Cu3 In2 Ni3 Sb2 in No. 25, -3.6% isotropic strain within the (001) plane
functional: r2SCAN meta-GGA
remark: doubtful: the k-mesh, or the interpolation on it, may be too coarse
density of states N(E) averaged over approximately E_F ± 0.2 eV: 0.333 states/eV per atom

Hf1 N1 in No. 225, at the lattice parameters of TiN
functional: DFT (PBE)
density of states N(E) averaged over approximately E_F ± 0.2 eV: 0.246 states/eV per atom
Fermi velocity averaged over the Fermi surface: 12.79 10⁵ m/s

Ge2 Si2 Ti1 W1 in No. 5
functional: DFT (PBE)
density of states N(E) averaged over approximately E_F ± 0.2 eV: 0.355 states/eV per atom

Cu5 Ni1 in No. 12, -1% isotropic strain within the (001) plane
functional: WC
density of states N(E) averaged over approximately E_F ± 0.2 eV: 0.417 states/eV per atom

Al1 Nb6 Sb1 in No. 200
functional: WC
density of states N(E) averaged over approximately E_F ± 0.2 eV: 1.387 states/eV per atom

CaF2-type NiSi2, -1.5% uniaxial strain parallel to [001]
functional: r2SCAN meta-GGA
density of states N(E) averaged over approximately E_F ± 0.2 eV: 0.271 states/eV per atom
Fermi velocity averaged over the Fermi surface: 6.709 10⁵ m/s
ΔE vs. the undeformed cell: 0.802 meV atom⁻¹
applied uniaxial stress (σ > 0 for tension): -1.480 GPa

Si1 Te6 Ti2 in No. 12, +2% isotropic strain within the (001) plane
functional: rev-vdW-DF2
density of states N(E) averaged over approximately E_F ± 0.2 eV: 0.428 states/eV per atom
mean in-plane stress σ_∥ (positive = tensile): 1.729 GPa

Cl2 Mo1 N2 Ta1 in No. 187
functional: WC
density of states N(E) averaged over approximately E_F ± 0.2 eV: 0.511 states/eV per atom

Rh1 Ru2 in No. 15, +1.2% uniaxial strain parallel to [001]
functional: rVV10
density of states N(E) averaged over approximately E_F ± 0.2 eV: 0.901 states/eV per atom

As2 Mn2 Sr1 in No. 164
functional: WC
remark: not the ground state
density of states N(E) averaged over approximately E_F ± 0.2 eV: 0.731 states/eV per atom
degree of spin polarisation around E_F: 0.49 %
largest single-site spin moment (m_max): 2.291 μ_B
expt.: As2 Mn2 Sr1 (trigonal CaAl2Si2-type, P-3m1): ordered moment = 3.6 μB (for Mn, neutron diffraction)

Au1 Mg1 in No. 221, at the lattice parameters of LiAu
functional: DFT (PBE)
density of states N(E) averaged over approximately E_F ± 0.2 eV: 0.244 states/eV per atom

C2 Nb1 Si1 in No. 186
functional: WC
density of states N(E) averaged over approximately E_F ± 0.2 eV: 0.438 states/eV per atom

HfTiNbN3 in P3m1
functional: r2SCAN meta-GGA
density of states N(E) averaged over approximately E_F ± 0.2 eV: 0.356 states/eV per atom

Ga2 Li1 Pd1 in No. 225, under 5 GPa pressure
functional: SCAN
density of states N(E) averaged over approximately E_F ± 0.2 eV: 0.215 states/eV per atom
Fermi velocity averaged over the Fermi surface: 10.99 10⁵ m/s

Ru1 Si2 in No. 139, at the lattice parameters of RuAl2
functional: optB86b-vdW
density of states N(E) averaged over approximately E_F ± 0.2 eV: 0.781 states/eV per atom
Fermi velocity averaged over the Fermi surface: 4.446 10⁵ m/s

CaZrPd4P4 in C2/m, +1% biaxial strain in the (100) plane
functional: LAK
density of states N(E) averaged over approximately E_F ± 0.2 eV: 0.302 states/eV per atom